Computed values

Q: What does GGA-PBEsol give for Fe3NiP2 [Pmn21]?
A: The unit-cell edge length a is 3.504 Å, the lattice constant b is 5.558 Å, the cell length c is 6.516 Å, the calculated density is 7.541 g/cc, the avg. NN distance r$_{NN}$ is 2.171 Å and the shortest interatomic contact is 2.137 Å.

When Cr1 Na1 Se2 (R-3m) is measured, a = 3.71, c = 20.29 Å (F5_1 type).
Task: estimate the r²SCAN result for Cr1 Na1 Se2 [R$\bar{3}$m, No. 166].
Answer: unit-cell edge length a 3.761 Å and cell length c 20.30 Å

As measured, Ba2 Hf1 S4 (I4/mmm) has a = 4.834, c = 15.842 Å (powder X-ray diffraction).
Q: What does GGA-PBE give for Ba2 Hf1 S4 [I4/mmm, No. 139]?
A: The unit-cell edge length a is 4.965 Å and the cell length c is 15.86 Å.

Q: What does GGA-PBE give for Si3 Ti2 Zr3 [P6$_{3}$/mcm, No. 193]?
A: The unit-cell edge length a is 7.805 Å and the cell length c is 5.332 Å.

Q: What does GGA-PBE give for a (100)-oriented film of Hf1 Si1 (about 14 Å thick)?
A: The unit-cell edge length a is 3.794 Å, the lattice constant b is 5.247 Å, the avg. NN distance r$_{NN}$ is 2.570 Å and the vertical distance between the top and bottom atoms is 12.14 Å.

Measurements on AuSb2 (Pa-3) find a = 6.656 Å (pyrite type (C2), X-ray diffraction).
Q: What does GGA-PBE give for AuSb2 [Pa-3]?
A: The unit-cell edge length a is 6.781 Å.

Q: What does GGA-PBEsol give for a P dopant on a S site (PS) in cadmium thiogallate (CdGa$_{2}$S$_{4}$) (1 in 20)?
A: The unit-cell edge length a is 5.526 Å, the cell length c is 10.22 Å, the average nearest-neighbor distance at the 3-coordinate dopant site is 2.378 Å and the relative change in volume per atom is 0.465 %.

Task: estimate the GGA-PBEsol result for P substituting for S (next to 3 Hf) in a sheet of Hf2ZrS6 (1 in 18).
Answer: unit-cell edge length a 3.597 Å, lattice constant b 18.69 Å, vertical distance between the top and bottom atoms 3.005 Å, average nearest-neighbor distance at the 3-coordinate dopant site 2.550 Å and relative variation of the area per atom -0.917 %

Q: What does r2SCAN+D3(BJ) give for S6 Sc1 Ta1 [Pm, No. 6]?
A: The unit-cell edge length a is 5.059 Å, the lattice constant b is 3.450 Å and the cell length c is 8.975 Å.

Q: What does GGA-PBEsol give for an As dopant on a Si site (AsSi) in Co1 Ru1 Si2 [P4/mmm, No. 123] (1 in 16)?
A: The unit-cell edge length a is 2.893 Å, the cell length c is 5.520 Å, the average nearest-neighbor distance at the 14-coordinate dopant site is 2.696 Å and the relative change in volume per atom is 1.120 %.

Task: estimate the GGA-PBE result for a Ta dopant on a Ti site (TaTi) in Cu2 Mg1 Ti1 [P4/mmm, No. 123] (12.5% Ta).
Answer: unit-cell edge length a 3.100 Å, cell length c 6.360 Å, average nearest-neighbor distance at the 8-coordinate dopant site 2.657 Å and relative change in volume per atom 0.124 %

Q: What does PBE+D3(BJ) give for Pt3 S5 Se1 [R3, No. 146]?
A: The unit-cell edge length a is 6.258 Å, the cell length c is 14.06 Å, the calculated density is 8.614 g/cc, the avg. NN distance r$_{NN}$ is 2.410 Å and the mean interlayer distance is 4.686 Å.

Q: What does GGA-PBE give for a S dopant on a N site (SN) in Ge2 N4 Si1 [I$\bar{4}$2d, No. 122] (1 in 16)?
A: The unit-cell edge length a is 6.950 Å, the cell length c is 6.686 Å, the average nearest-neighbor distance at the 3-coordinate dopant site is 2.253 Å and the relative change in volume per atom is 5.264 %.

Task: estimate the GGA-PBE result for Ag2 Ga2 Sr1 Zr1 [Imm2, No. 44].
Answer: unit-cell edge length a 4.297 Å, lattice constant b 8.297 Å, cell length c 7.470 Å, calculated density 6.659 g/cc, avg. NN distance r$_{NN}$ 2.772 Å and shortest interatomic contact 2.651 Å

Task: estimate the GGA-PBEsol result for As1 Br3 In2 [P4/mmm, No. 123].
Answer: unit-cell edge length a 5.643 Å, cell length c 5.463 Å, calculated density 5.195 g/cc, avg. NN distance r$_{NN}$ 2.761 Å and mean nearest-neighbour (NN) distance of indium for a coordination number of 6 2.792 Å

Task: estimate the PBE+D3(BJ) result for a Br dopant on a Se site (BrSe) (site 4 of 5) in S3 Se5 Sn2 Zr2 [P1, No. 1] (1 in 10).
Answer: unit-cell edge length a 3.739 Å, lattice constant b 6.493 Å, cell length c 12.55 Å, average nearest-neighbor distance at the 3-coordinate dopant site 2.882 Å and relative change in volume per atom 0.979 %

Q: What does GGA-PBEsol give for a (100)-oriented film of Ge1 Ni2 Si1 (about 9 Å thick)?
A: The unit-cell edge length a is 4.520 Å, the lattice constant b is 4.600 Å, the avg. NN distance r$_{NN}$ is 2.329 Å and the vertical distance between the top and bottom atoms is 8.058 Å.

Task: estimate the r²SCAN result for a Bi dopant on a Te site (BiTe) in Hg2 S1 Te1 [R3m, No. 160] (1 in 7).
Answer: unit-cell edge length a 4.409 Å, cell length c 21.99 Å, average nearest-neighbor distance at the 4-coordinate dopant site 2.802 Å and relative change in volume per atom 0.283 %

Task: estimate the GGA-PBEsol result for Hf1 N2 Ti1 [Pmmm, No. 47] (under +0.5% of biaxial strain in the (100) plane ({110} on the underlying cubic axes)).
Answer: unit-cell edge length a 3.082 Å, lattice constant b 3.111 Å and cell length c 4.389 Å

Task: estimate the r²SCAN result for a Fe dopant on a Pd site (FePd) (site 2 of 2) in Pd3 Rb2 Se4 [Fddd, No. 70] (1 in 12).
Answer: unit-cell edge length a 6.412 Å, lattice constant b 11.07 Å, cell length c 27.65 Å, average nearest-neighbor distance at the 4-coordinate dopant site 2.392 Å and relative change in volume per atom -0.594 %

Experimentally, GaSe (P63/mmc) has a = 3.755 Å (β (GaS type), β assignment uncertain).
Q: What does r2SCAN+D3(BJ) give for 2H beta-GaSe?
A: The unit-cell edge length a is 3.756 Å and the cell length c is 16.18 Å.

Task: estimate the GGA-PBEsol result for Sn substituting for Tl in LiTlGe [P63mc] (12.5% Sn).
Answer: unit-cell edge length a 4.508 Å, cell length c 7.385 Å, average nearest-neighbor distance at the 10-coordinate dopant site 3.045 Å and relative change in volume per atom 0.489 %

Task: estimate the GGA-PBE result for SnGe [Imm2].
Answer: unit-cell edge length a 4.385 Å, lattice constant b 14.35 Å, cell length c 7.593 Å, calculated density 5.319 g/cc, avg. NN distance r$_{NN}$ 2.604 Å and d$_{min}$ (non-H atoms only) 2.524 Å

Q: What does GGA-PBEsol give for Hf1 Mo1 N2 [P$\bar{6}$m2, No. 187]?
A: The unit-cell edge length a is 3.606 Å and the cell length c is 4.382 Å.